Calculated properties

We ran PBEsol+SOC on cubic tungsten trioxide (ε_biax = +1.2% in the (111) plane) and found that its frequency of the lowest Γ-point optical mode (negative values denote imaginary frequencies) is -297.6 1/cm. When orthorhombic Nb-Mo-Ru compound Nb₃MoRu₂ in Cmmm (ε_biax = -1.5% in the (001) plane) is calculated with LAK, the DOS within ~0.2 eV of E_F is 0.636 states/eV per atom. When monoclinic Pb₃SnF₄Br₄ in Cm (ε_[010] = -1.6%, uniaxial) is calculated with rev-vdW-DF2, the calculated direct gap E_g,dir is 2.495 eV. We ran DFT (PBEsol) on In3Ga2P3Bi2 in R3m and found that its enthalpy of formation is -0.05 eV per atom. When tetragonal Ga₂STe₂ in I4₁md (in the In₂STe₂ lattice) is calculated with DD-PBE0, the calculated E_gap is 1.40 eV. We ran rev-vdW-DF2 on 3R-tungsten diselenide (+1% biaxial strain in (0001), no Poisson relaxation) and found that its average distance from each atom to its closest neighbor is 2.545 Å, its minimum first-shell distance around Se is 2.545 Å and its maximum first-shell bond length around selenium is 2.546 Å. When monoclinic ordered Mg₀.₂Hg₀.₈S₀.₂Se₀.₂Te₀.₆ in Cm is calculated with DFT (PBEsol), the frequency of the lowest Γ-point optical mode (negative values denote imaginary frequencies) is 18.01 1/cm. When Fe7NiN2 in I4/mmm is calculated with PET-OMat-S (machine-learned potential), the B_0 is 152 GPa. We ran hybrid DFT (HSE06) on Al2Ga2SnAs2Se in C2 and found that its max. Γ phonon freq. (computed cell) is 355.4 1/cm and its mixing energy relative to Ga₄SnAs₂Se and Al₄SnAs₂Se in the I4̄2m structure is -0.976 meV/atom. When rhombohedral ordered Sr₀.₅Ca₀.₅S in R3̄m is calculated with AM05, the frequency of the lowest Γ-point optical mode (negative values denote imaginary frequencies) is 130.8 1/cm. We ran LAK on trigonal yttrium indium gallium nitride YIn₂GaN₄ in P3m1 (in the ScIn₂GaN₄ lattice) and found that its calculated direct gap E_g,dir is 1.435 eV. We ran PET-OMat-S (machine-learned potential) on tetragonal La-Cu-Al compound LaCuAl₃ in I4mm and found that its volume is 19.8 Å^3/atom. When orthorhombic Nb-Ir compound NbIr₅ in Cmmm is calculated with DFT (r2SCAN), the volume is 14.7 Å^3/atom. When CdI2-type silicon disulfide (+3% biaxial strain in (0001), no Poisson relaxation) is calculated with MACE-MPA-0+D3(BJ) (machine-learned potential) (remark: without LO-TO splitting), the highest phonon wavenumber at q = 0 (without LO–TO splitting) is 463 1/cm. Measurements on unstrained SiS2 (bulk chain structure of edge-sharing tetrahedra, Ibam) find a highest zone-centre phonon of 630 cm⁻¹ (Raman). We ran LDA (VWN) on tetragonal Sm-Ag-In compound SmAg₂In in I4/mmm and found that its DOS within ~0.4 eV of E_F is 2.632 states/eV per atom and its highest spin magnetic moment among all atomic sites is 5.590 μ_B. We ran HLE16 on rhombohedral calcium scandium tin oxide CaSc₂SnO₆ in R3 and found that its electron effective mass is 1.39 m₀. When tetragonal cesium lithium manganese telluride CsLiMnTe₂ in I4̄m2 (+1.6% biaxial strain in (001), no Poisson relaxation) is calculated with DFT (PBEsol) (remark: not the ground state), the frequency of the lowest Γ-point optical mode (negative values denote imaginary frequencies) is 47.49 1/cm. When InGa2P3 in P63mc is calculated with r²SCAN+SOC, the volume is 22.0 Å^3/atom. We ran hybrid DFT (HSE06) on tetragonal magnesium boron nitride (Mg₃BN₃) in P4/mmm ([001] axis strained by +2.4%, remaining dimensions unchanged) and found that its calculated direct gap E_g,dir is 1.648 eV. When rhombohedral ordered Cd₀.₆Hg₀.₄S₀.₂Te₀.₈ in R3m is calculated with DFT (PBEsol) (remark: without LO-TO splitting), the highest phonon wavenumber at q = 0 (without LO–TO splitting) is 242 1/cm. We ran DFT (PBEsol) on scheelite-type scandium vanadate in I4₁/a (ε_biax = +2% in the (110) plane) (remark: without LO-TO splitting) and found that its highest phonon wavenumber at q = 0 (without LO–TO splitting) is 841 1/cm. Experiment gives unstrained ScVO4 (I41/a) a highest zone-centre phonon of 826.1 cm⁻¹ (powder, Raman). When rhombohedral gold bismuth sulfide AuBiS₂ in R3̄m is calculated with hybrid DFT (HSE06), the frequency of the lowest Γ-point optical mode (negative values denote imaginary frequencies) is 36.94 1/cm. When hexagonal Ti-Cu-Al compound Ti₄CuAl₅ in P6̄m2 is calculated with MACE-MPA-0 (machine-learned potential), the B_0 is 107 GPa. We ran DFT (r2SCAN) on tetragonal Ni-Cu-Al compound Ni₂CuAl in I4/mmm (ε_biax = -1% in the (001) plane) and found that its strain perpendicular to the (001) plane is 1.517 %. When ScTiIrGa in P4mm is calculated with HSE12, the DOS within ~0.2 eV of E_F is 0.593 states/eV per atom and the average Fermi velocity is 3.458 10⁵ m/s. We ran hybrid DFT (HSE06) on Ba2Sr3Pd in C2/m and found that its DOS within ~0.4 eV of E_F is 0.837 states/eV per atom. We ran AM05 on MgRhNi2C in P4/mmm and found that its enthalpy of formation is -0.21 eV per atom. When monoclinic rubidium lead cadmium telluride Rb₂PbCd₂Te₄ in C2/m is calculated with HISS, the frequency of the lowest Γ-point optical mode (negative values denote imaginary frequencies) is 30.52 1/cm. We ran DFT (r2SCAN) on W5Ag in Cmmm (-2% biaxial strain in the (001) plane) and found that its maximum first-shell bond length around tungsten is 3.223 Å and its strain perpendicular to the (001) plane is 1.790 %. We ran OFR2 on Sc4TiN4 in I4/m and found that its DOS within ~0.2 eV of E_F is 0.409 states/eV per atom. We ran rev-vdW-DF2 on AuGeSb in P3m1 and found that its calculated E_gap is 0.00 eV. When trigonal SnPb₂SSe₂ in P3̄m1 (ε_biax = +2% in the (101̄0) plane) is calculated with HISS, the calculated E_gap is 0.29 eV.